How well do first-principles methods describe RbY3F10 (P63mc)?

Volume: experiment: 13.91 Å³/atom (293 K, diffraction) | calculated: DFT-r2SCAN 13.9 Å³/atom